Computed values

According to r2SCAN meta-GGA, Na₂Ni₃ (C2/m) (remark: doubtful) has an atomic volume of 17 A^3/atom.
At the r2SCAN+SOC level, CoNi₃Si₈ (Cmmm) shows an atomic volume of 13 A^3/atom.
According to DFT-LDA, CdAu₂F₈ (C2/m) has an atomic volume of 14 A^3/atom. Measurements on CdAu2F8 (P4/mcc) find a volume of 15.55 Å³/atom (diffraction).
At the PET-OMat-S (machine-learned potential) level, BeIn₂SnAs₂P₂ (C2) (external pressure of 3 GPa) shows an atomic volume of 23 A^3/atom.
According to r2SCAN meta-GGA, Zr2CN4 (P-3m1) has an atomic volume of 13 A^3/atom.
According to DFT (PBEsol), PbSb2O6-type calcium metaantimonate (biaxial ε∥ = -3%, (0001) plane) has an atomic volume of 13 A^3/atom. Measurements on unstrained CaSb2O6 (P-31m) find a volume of 13.27 Å³/atom (294 K, diffraction).
At the PET-MAD-S 1.6 (machine-learned potential) level, MgCdSi₂P₄ (I4̄) (biaxial ε∥ = -1.2%, (001) plane) shows an atomic volume of 21 A^3/atom.
According to PET-OMat-S (machine-learned potential), MoP (molybdenum phosphide) (P6̄m2) (biaxial ε∥ = +1%, (112̄0) plane) has an atomic volume of 15 A^3/atom. When unstrained MoP (P-6m2) is measured, the volume is 14.35 Å³/atom (diffraction).
At the r2SCAN meta-GGA level, NbMo (Imma) shows an atomic volume of 17 A^3/atom.
At the PET-OMAD-S (machine-learned potential) level, Zr₂S (P6₃/mmc) (-1.5% strain applied along the [0001] axis) shows an atomic volume of 20 A^3/atom.
According to SCAN, rhombohedral perovskite potassium niobate has an atomic volume of 13 A^3/atom. Experiment gives KNbO3 (P4mm) a volume of 12.98 Å³/atom (diffraction).
At the r2SCAN meta-GGA level, Mg2ScSn (P4/mmm) shows an atomic volume of 22 A^3/atom.
According to DFT (PBEsol), HfO₂ (hafnium oxide) (C2/m) has an atomic volume of 14 A^3/atom. Measurements on HfO2 (P21/c) find a volume of 11.53 Å³/atom (diffraction).
At the DFT (PBEsol) level, Be₂Ge₂P₃As (C2) shows an atomic volume of 18 A^3/atom.
According to EAM (force field), Pt4Ag (C2/m) has an atomic volume of 15 A^3/atom.
According to DFT (PBEsol), Na2CsNbO4 (I-42m) has an atomic volume of 18 A^3/atom.